Computed values

PET-OMat-S (machine-learned potential) gives hexagonal Ni$_2$Si$_3$ (P6$_3$/mmc) a Voigt–Reuss–Hill shear modulus of 57.81 GPa, a VRH Young's modulus of 153.9 GPa, a C$_{11}$ of 217.1 GPa, a C$_{12}$ of 157.7 GPa, a C$_{13}$ of 79.17 GPa and a C$_{33}$ of 304.5 GPa.
HSE06+BSE gives orthorhombic CaZn$_3$S$_4$ (Amm2) a refractive index at 589 nm including excitonic effects of 2.589.
r2SCAN+rVV10 gives trigonal ordered Sn$_{0.5}$Ge$_{0.25}$Si$_{0.25}$ (P3m1) a DOS near E$_F$ (about ±0.2 eV) of 0.145 states/eV per atom.
EV93 predicts that LiNbO3-type zinc metastannate (R3c) (+2% biaxial strain in the (11-20) plane) has a mean electronic dielectric constant ε$_∞$ of 4.511 and an orientationally averaged refractive index in the long-wavelength limit of 2.124.
PBEsol+SOC predicts that cubic MgTiFe$_4$ (F$\bar{4}$3m) (remark: doubtful) has a magnetic moment per atom of 1.0 Bohr magnetons per atom.
HSE06 gives GePb2Si2C4Sn (P1) (-0.5% uniaxial strain along [001]) a V/N of 16 A^3/atom.
SCAN gives hexagonal TiGaAl (P$\bar{6}$m2) a DOS near E$_F$ (about ±0.2 eV) of 0.834 states/eV per atom and an average band velocity magnitude at E$_F$ of 2.955 10⁵ m/s.
vdW-DF3-opt2 predicts that tetragonal Na$_2$CsNbO$_4$ (I$\bar{4}$2m) (-3% biaxial strain in the (001) plane, other dimensions held) has a lowest zone-centre optic mode frequency (negative when imaginary) of 90.33 cm^-1.
LDA gives hexagonal ScInSe$_2$ (P6$_3$/mmc) (remark: doubtful: the gap is so narrow that the bands may be crossed or inverted) a computed band-gap energy of 0.1 eV.
PBEsol predicts that cubic K$_2$SF$_6$ (Fm$\bar{3}$m) has a V/N of 15 A^3/atom.
PBEsol gives PbSnO3 (R-3) (at 3 GPa) (remark: without LO-TO splitting) a maximum zone-center phonon frequency (no LO-TO splitting) of 612 cm^-1.
r2SCAN predicts that rutile-type iridium oxide (+1.5% uniaxial strain along [001]) has an e-ph resistivity at 300 K (I ∥ ab) of 7.442 micro-ohm cm, a c-axis electron-phonon resistivity at 300 K of 11.96 micro-ohm cm, a total EPC strength λ of 0.163 and an electron mean free path (EMFP) at 300 K of 15.60 nm. Experiment gives unstrained IrO2 (rutile, P42/mnm) a resistivity of 28 μΩ cm (single crystal, in the basal plane, 300 K, resistivity) and a resistivity of 49 μΩ cm (single crystal, along c, 300 K, resistivity).
PBEsol+SOC predicts that L10 MnNi (P4/mmm) has a magnetic moment per atom of 0.0 Bohr magnetons per atom.
PBEsol gives tetragonal AgCuSc$_2$Se$_4$ (I$\bar{4}$2m) (remark: without LO-TO splitting) a maximum zone-center phonon frequency (no LO-TO splitting) of 272 cm^-1.
optPBE-vdW predicts that tetragonal Mo$_2$IrRu$_5$Al$_4$ (I4/mmm) has a DOS near E$_F$ (about ±0.4 eV) of 0.520 states/eV per atom and a formation energy referenced to the P4/mmm phases of MoIr$_3$Al$_2$ and MoRu$_3$Al$_2$ of -22.64 meV/atom.
HSE06 gives rhombohedral ordered ZrPtSn$_{0.5}$Si$_{0.5}$ (R3m) a computed band-gap energy of 1.4 eV.
PBEsol0 gives KBrCl2 (R-3m) (+1.5% shear strain between [1-100] and [0001]) a computed min. direct gap of 4.844 eV, an elastic strain energy of 0.011 meV/atom and a shear stress τ of 0.006 GPa.
r2SCAN gives tetragonal tungsten trioxide (P4/nmm) (+4.5% shear strain between [001] and [110]) a lowest zone-centre optic mode frequency (negative when imaginary) of -175.7 cm^-1.
PBEsol gives rhombohedral CoPtH$_6$ (R$\bar{3}$) an E$_f$ of 0.1 eV per atom.
DD-r2SCANH gives tetragonal Rb$_2$TaSBr$_5$ (I4mm) a computed min. direct gap of 4.005 eV.
PET-OMAD-S+D3(BJ) (machine-learned potential) predicts that 2H-SnS2 (P-3m1) (+0.75% shear strain between [0001] and [11-20]) (remark: doubtful: it relaxed to a cell whose proportions differ from the given one's by over 8%) has an elastic strain energy of 0.062 meV/atom and a shear stress τ of 0.120 GPa.
r2SCAN predicts that CoSn2I6 (C2/m) (on the lattice of CoPb2I6) has a computed band-gap energy of 0.5 eV.
r2SCAN predicts that orthorhombic TaPt (Cmcm) (-3% biaxial strain in the (010) plane) (remark: without LO-TO splitting) has a maximum zone-center phonon frequency (no LO-TO splitting) of 208 cm^-1.
optB88-vdW predicts that cubic Lu$_2$NiZn (Fm$\bar{3}$m) has an E$_f$ of -0.4 eV per atom.